Simulation summary

compound	symmetry	case	theory	remark	result	expt.
Ba2Zn3As2O2	I4/mmm	-	PBEsol+D3	-	calculated energy band gap 0.34 eV	-
ordered Sn0.2Si0.8C	I-4	-	GFN1-xTB (tight binding)	-	orientationally averaged effective hole mass (harmonic average) 0.778 m_e; G_H 120.3 GPa; VRH Young's modulus 298.9 GPa; elastic stiffness c11 326.7 GPa; elastic stiffness c12 113.1 GPa	-
ordered Si0.5Ge0.5	P3m1	+1.5% biaxial strain in the (0001) plane	PET-OMAD-S (machine-learned potential)	-	lowest zone-center optical phonon frequency (negative if imaginary) 69.88 cm-1	-
Ca2Mg3Si	R-3m	-	PET-OMAD-S (machine-learned potential)	-	G_H 19.70 GPa; VRH Young's modulus 49.89 GPa; elastic stiffness c11 60.35 GPa; elastic stiffness c12 22.66 GPa; elastic stiffness c13 22.39 GPa; elastic stiffness c33 64.75 GPa	-
NiNb7Si8	Pm	-	MACE-MPA-0 (machine-learned potential)	-	lowest zone-center optical phonon frequency (negative if imaginary) 60.49 cm-1	-
GaInCu2O4	P-3m1	+1.6% biaxial strain in the (10-10) plane	HSE03	-	calculated energy band gap 1.31 eV	-
GePb2O6	C2	-	GW (G₀W₀@PBE)	-	calculated energy band gap 0.68 eV	-
rutile SnO2	P42/mnm	+1.5% uniaxial strain along [001], other dimensions held	revPBE	-	strain energy per atom 2.897 meV per atom; σ_uniaxial (tensile > 0) 4.630 GPa	-
Al2Ru	Fddd	-1% uniaxial strain along [100]	DFT-r2SCAN	-	strain energy per atom 1.519 meV per atom; σ_uniaxial (tensile > 0) -3.450 GPa	-
TaWMo2S8	P3m1	-	GFN1-xTB (tight binding)	-	atomic volume 17.3 Å^3/atom	-
GeCdZn2O4	Pm	-	MACE-MPA-0 (machine-learned potential)	-	atomic volume 13.6 Å^3/atom	-
Ga2AlN3	P3m1	+3% uniaxial strain along [11-20]	LDA (VWN)	-	calculated lowest direct band-gap energy E_dir 2.322 eV	Ga2AlN3 (alloy, P63mc): band gap = 4.09 eV (film, photoluminescence peak)
Ru2CaPbO6	I-42m	-	DFT-r2SCAN	-	atomic volume 12.0 Å^3/atom	-
SrSi2	R-3m	-	DFT-PBEsol	-	E_f -0.39 eV/atom	SrSi2 (I41/amd): formation enthalpy = -120.9 kJ/mol (298 K, Knudsen effusion mass spectrometry and weight loss)
ordered PtGe0.5Si0.5	Cm	-	DFT (LDA)	-	E_f -0.62 eV/atom	-
Hg2SbI	P3m1	-	SevenNet-0 (machine-learned potential)	-	elastic stiffness c11 17.41 GPa; elastic stiffness c12 25.33 GPa; elastic stiffness c13 22.38 GPa; elastic stiffness c33 44.27 GPa; elastic stiffness c44 -14.90 GPa	-
AuCs	Pm-3m	on the lattice of RbAu	DFT-PBEsol	without LO-TO splitting	highest phonon wavenumber at q = 0 (without LO–TO splitting) 73 cm-1	-
pyrargyrite Ag3SbS3	R3c	+1.2% biaxial strain in the (0001) plane	DFT (LDA)	-	atomic volume 20.5 Å^3/atom	unstrained Ag3SbS3 (R3c): volume = 21.94 Å³/atom (diffraction)
NbTa2Si3C6	P3m1	-	PET-OMAD-S (machine-learned potential)	-	B_0 203 GPa	-
CaSrSTe	R3m	-	HSE06@PBE	-	calculated lowest direct band-gap energy E_dir 3.218 eV	-
CuPt-ordered GaP0.5As0.5	-	-1.5% uniaxial strain along [0001]	GFN1-xTB (tight binding)	-	atomic volume 23.0 Å^3/atom	-
Ti3SnPb2O9	P4/mmm	-	SevenNet-l3i5 (machine-learned potential)	-	lowest zone-center optical phonon frequency (negative if imaginary) -195.1 cm-1	-
Zn2GeSiN4	Pc	+3% biaxial strain in the (010) plane	DFT-PBEsol	-	cell length a 5.263 Å; cell length b 5.245 Å; lattice constant c 8.365 Å; ρ 5.311 g cm⁻³; nearest-neighbor distance averaged over all atoms 1.854 Å; minimum first-shell distance around Zn 2.058 Å	-
Ga3Nb	I4/mmm	-	DFT (LDA)	-	atomic volume 15.1 Å^3/atom	volume = 15.65 Å³/atom (293 K, diffraction)
Ni4YGe2	P42/mnm	-	DFT-PBE	-	highest spin moment of any atom 0.000 Bohr magnetons	-
Ba8As4OH2	I4/mmm	+1% uniaxial strain along [001]	DFT-PBEsol	-	calculated energy band gap 0.57 eV	-
Ta3NbS10	Pmm2	-	SevenNet-0 (machine-learned potential)	-	E_f -0.68 eV/atom	-
MgZn2O3	Cmc21	+2% biaxial strain in the (010) plane	DFT-PBE	-	CBM effective mass 0.23 m_e	-
Hf2NbTi3C6	C2/m	-	MACE-MPA-0 (machine-learned potential)	-	B_0 262 GPa	-
SiSb2O7	P63/m	-	DFT-PBE	-	elastic stiffness c33 109.6 GPa; elastic stiffness c44 19.32 GPa; longitudinal sound speed in the polycrystalline material 4.181 km/s	-
Nb4Ta2C3	C2/m	C2/m order with 50% unlike pairs	DFT-PBE	-	atomic volume 14.1 Å^3/atom	-
PdPtTe2S2	Pm	-	r²SCAN+rVV10	-	calculated energy band gap 0.00 eV	-